First-principles data

r²SCAN+rVV10 run on Mg2CdCl6(0001) surface (P-31m) finished: valence band maximum below the vacuum level = 8.31 eV
r2SCAN run on monoclinic Ca2Nb2O7 finished: minimum principal piezoelectric strain coefficient for a field along the polar axis = -2.8 pC/N, max. thickness-shear k² = 1.8 %, highest e31,f of a substrate-clamped film = 0.87 C/m²
PBEsol, harmonic run on Na3Au2 (R-3c) finished: lowest zone-centre optic phonon wavenumber calculated with PBEsol (negative when imaginary) = 23 cm⁻¹, highest zone-centre vibrational frequency in PBEsol neglecting LO–TO splitting = 195 cm⁻¹, PBEsol-calculated frequency of the lowest-lying cell-doubling phonon (negative for an unstable mode) = -6 cm⁻¹, maximum lattice vibrational frequency at the PBEsol level = 200 cm⁻¹
r2SCAN run on RbTe2O6 (C2/m) finished: V/N = 15.0 Å³ per atom
HSE06 run on Si2ON2 (Imm2), temperature: 300 finished: κ_L along the highest-κ_L direction (BTE, HSE06, 300 K) = 123.88 W m⁻¹ K⁻¹, average isotopically pure lattice thermal conductivity at 300 K (BTE, HSE06) = 93.20 W m⁻¹ K⁻¹, relative contribution of four-phonon processes to the scattering of heat-carrying modes at 300 K, from the Boltzmann transport equation with HSE06 = 7.2 %, mean free path above which phonons carry half of the heat at 300 K (Boltzmann transport, HSE06) = 84.3 nm, a-axis lattice thermal conductivity at 300 K (BTE, HSE06) = 75.24 W m⁻¹ K⁻¹, κ_lat along the b axis at 300 K from the phonon Boltzmann equation in HSE06 = 123.88 W m⁻¹ K⁻¹
r²SCAN+rVV10 run on In4BiTe2(111) surface (I41/amd) finished: surface energy = 0.37 J m-2
r2SCAN run on TaRu (P4/mmm) finished: degree of current spin polarization (negative when minority-spin dominated) = 0.00 %, lowest Drude plasma frequency in any crystal direction = 6.72 eV, free-carrier plasma frequency along the direction where it is highest = 7.30 eV, resistivity–mean free path product = 6.1 10⁻¹⁶ Ω m², product of bulk resistivity and mean free path along the most favourable axis = 4.9 10⁻¹⁶ Ω m², ρλ along the worst axis = 6.9 10⁻¹⁶ Ω m²
r2SCAN run on Lu3GeS2 (Immm) finished: B_0 = 90 GPa
r2SCAN run on ZrSiS (P4/nmm) finished: shear modulus of elasticity = 93 GPa, Young's modulus = 226 GPa
r2SCAN run on BaTeO3 (R3m) finished: clamped-ion dielectric permittivity ε(∞) = 4.46, lowest zone-centre optical mode frequency = 9 cm⁻¹, highest phonon frequency at Γ with the non-analytical term correction = 702 cm⁻¹, average frequency of the IR-active modes = 84 cm⁻¹
r2SCAN run on Li13Cr3Mn2Si10HF10 (P4/mmm) finished: theoretical density = 3.54 g/cm3, decomposition energy (negative if stable) = 43 meV/atom, atomisation energy per atom = 4.17 eV atom⁻¹
r²SCAN+rVV10 run on HgCd2ZnSe4 (I-4) finished: ΔH_f = -0.62 eV atom⁻¹
r²SCAN+rVV10 run on InGaSiSe2(10-18) surface (P3m1) (remark: may be polar) finished: surface energy = 0.74 J m-2
r²SCAN's bands fitted to HSE06's (with spin-orbit coupling) run on KBiTi2O6 (I4mm), temperature: 300, bands: hse06, carriers: holes, doping: 19 finished: HSE06 band gap of the underlying bands, including spin–orbit coupling = 3.72 eV
HSE06 run on SbTe2 (P21/c) finished: computed band gap = 0.64 eV
G0W0 from r²SCAN run on Ta2NbB2 (P4/mbm), start: r²SCAN finished: G0W0 quasiparticle lifetime of electrons 2 eV above the Fermi level = 17.9 fs, G0W0 electron inelastic mean free path at 2 eV = 10.7 nm, G0W0 hole lifetime at 2 eV = 9.1 fs, hole IMFP at 2 eV (G0W0) = 2.8 nm, G0W0 electron inelastic mean free path at 5 eV = 1.0 nm
r2SCAN run on ScS (P-6m2), spin-orbit: if heavy finished: r2SCAN logarithmically averaged phonon energy ħω_log, with the spin-orbit coupling correction if any = 22.8 meV, clean-limit λ_L (r2SCAN, SOC-corrected where applicable) = 69 nm, clean-limit coherence length (r2SCAN, with any SOC correction) = 162 nm, spread of the SC gap Δ(k) over the FS (r2SCAN, incl. any SOC correction) = 29 %, product λ⟨ω²⟩ of EPC constant and mean square phonon frequency in r2SCAN, with any SOC correction = 337 meV²
strained cells' stresses (r²SCAN+rVV10) run on Ba8Au4AsP3 (Pm-3m), temperature: 600, bands: hse06, carriers: holes, doping: 19 finished: longitudinal modulus used as AMSET input = 77 GPa
HSE06+D3 run on MgSbSe2I (P21/m) finished: ΔH_f = -0.79 eV atom⁻¹
r2SCAN run on AcInBiSb(110) surface (P21/m) finished: surface energy = 0.57 J m-2
Boltzmann equation in r²SCAN run on GdRu2Sb (Fm-3m), temperature: 300 (remark: without scattering by electrons or spins) finished: avg. lattice thermal conductivity (LTC) at 300 K with the r2SCAN meta-GGA = 8.8 W m⁻¹ K⁻¹, smallest eigenvalue of the κ_L tensor at 300 K (r2SCAN-BTE) = 8.83 W m⁻¹ K⁻¹, κ_ph anisotropy ratio (max/min, 300 K, r2SCAN-BTE) = 1.00
r2SCAN run on K3La2O4 (P-3m1) finished: ΔH_f = -2.50 eV atom⁻¹
a learned potential, at 300 K with vibrations, on a structure that the potential relaxed and DFT didn't run on Ti2Ta7Al6 (Cmmm) finished: V(300 K) from an ML potential including phonons = 16.94 Å³ per atom
HSE06 run on orthorhombic MgSiN2 finished: V/N = 10.6 Å³ per atom
HSE06 run on TeO2 (Ima2) finished: computed E_g^dir = 4.12 eV, computed fundamental gap including spin–orbit effects = 3.87 eV, theoretical density = 5.09 g/cm3, decomposition energy (negative if stable) = 42 meV/atom; vs lab value: TeO2 (alpha-TeO2 (paratellurite), P41212): smallest direct gap = 3.79 eV (powder, diffuse reflectance spectroscopy); TeO2 (amorphous): optical gap = 3.79 eV (UV optical absorption); TeO2 (paratellurite, P41212): density = 6.018 g/cm³ (298 K, X-ray diffraction)
r2SCAN run on Tb2InGe2(110) surface (P4/mbm) finished: surface energy = 0.97 J m-2
r²SCAN+rVV10 run on LiGa6Si (Cmce) finished: theoretical density = 4.66 g/cm3, decomposition energy (negative if stable) = 23 meV/atom, atomisation energy per atom = 3.18 eV atom⁻¹
r2SCAN run on Ca5(BO3)3F (Cm) finished: B_0 = 96 GPa
HSE06 run on NaCu7Ti2Se8 (F-43m) finished: computed band gap = 2.12 eV
r²SCAN+rVV10 run on LuSc2Se6 (P-3m1) finished: ΔH_f = -1.48 eV atom⁻¹
r²SCAN's bands fitted to HSE06's (with spin-orbit coupling) run on Pb2SeS (R-3m), temperature: 900, bands: hse06, carriers: holes, doping: 19 finished: HSE06 band gap of the underlying bands, including spin–orbit coupling = 0.30 eV
HSE06 run on CsAg4InSnAs4Se12 (I-4) finished: computed E_g^dir = 1.57 eV, computed fundamental gap including spin–orbit effects = 1.49 eV